First-principles data

C$_6$H$_{18}$F$_2$N$_2$Pd (space group C2/m) | mBEEF | calculated minimum direct energy gap 2.730 eV
Au$_2$CdGeS$_4$ (space group I$\bar{4}$2m), cell parameters taken from Ag$_2$CdGeS$_4$ | GGA-PBEsol | calculated bandgap 0.00 eV
V$_5$Tl (space group Cmmm) | r²SCAN | mean atomic volume 14.7 Å^3/atom
ZrVCu$_2$Ge$_4$ (space group P4mm) | HSE12s | calculated bandgap 0.00 eV
Hf3In (space group P63/mmc) | MACE-MPA-0 (machine-learned potential) | mean atomic volume 21.9 Å^3/atom
LiScZr$_2$O$_6$ (space group R3) | r²SCAN (remark: doubtful) | hole effective mass m$_h$* harmonically averaged over directions 3.017 m0
Cr$_2$Pt$_3$Cu (space group P4/mmm) | PET-OMat-S (machine-learned potential) | ΔH$_f$ -0.20 eV/atom
Ag$_2$CdSiTe$_4$ (space group Ama2) | optPBE-vdW | DOS near E$_F$ (about ±0.4 eV) 0.376 states/eV per atom
ZrBi (space group P2$_1$3) | vdW-DF-cx | DOS near E$_F$ (about ±0.2 eV) 0.484 states/eV per atom
La5P4Sb (space group C2/m) | PET-OMat-S (machine-learned potential) | ΔH$_f$ -1.50 eV/atom
CaIn$_2$Sb (space group P4/mmm) | LDA | mean atomic volume 25.0 Å^3/atom
CeZnCd (space group P$\bar{6}$2m) | MACE-MPA-0 (machine-learned potential) | Hill-averaged shear modulus G$_H$ 27.19 GPa | Young's modulus E in the Hill approximation 68.82 GPa | c$_{11}$ 77.12 GPa | c$_{12}$ 26.16 GPa | c$_{13}$ 40.41 GPa | c$_{33}$ 73.57 GPa
MnAgIn$_2$Te$_4$ (space group I$\bar{4}$2m) | HSEsol | calculated bandgap 0.00 eV
ordered Ti$_{0.5}$Zr$_{0.5}$O$_2$ (space group C2/m) | r²SCAN | mean atomic volume 13.4 Å^3/atom
Ag2Te2Se (space group C2/m) | GGA-PBEsol | mean atomic volume 25.2 Å^3/atom
Sc2C (space group P-3m1), at 8 GPa | HISS | calculated bandgap 0.00 eV
InN (space group F$\bar{4}$3m), at 5 GPa | r²SCAN | mean atomic volume 15.1 Å^3/atom; vs experiment: InN (P63mc) at ambient pressure: volume = 15.39 Å³/atom (diffraction)
TcCuF$_6$ (space group R$\bar{3}$), under biaxial strain of -0.75% in the (0001) plane | r²SCAN | mean atomic volume 12.0 Å^3/atom
K$_2$BaMnV$_2$O$_8$ (space group P$\bar{3}$m1), under biaxial strain of +2% in the (11$\bar{2}$0) plane | HSE12 | largest atomic spin magnetic moment 4.584 μ_B
Si$_2$H$_2$Cl$_4$ (space group P2$_1$/c) | TASK (remark: doubtful) | effective mass of electrons 2.86 m0
AgBC4N4 (space group P-43m), +1.6% uniaxial strain along [001] | DD-r2SCANH (remark: doubtful: the step to a band edge, which was taken from another method's bands, may not hold here) | calculated minimum direct energy gap 8.664 eV
BaAlSiF (space group P4/nmm) | r²SCAN | ΔH$_f$ -1.83 eV/atom
RuSi$_2$ (space group P4/mmm) | LDA | c$_{13}$ 114.2 GPa | c$_{33}$ 443.4 GPa | c$_{44}$ 79.45 GPa | ν$_H$ 0.274 | longitudinal wave velocity of the polycrystalline aggregate 7.369 km/s | transverse acoustic velocity v$_T$ in polycrystalline form 4.113 km/s
BaAu$_2$SiS$_3$Se (space group P1), P1 ordering, 40% unlike pairs | GGA-PBEsol | relative energy vs. the P1 ordering with 50% heteroatomic pairs -1.131 meV/atom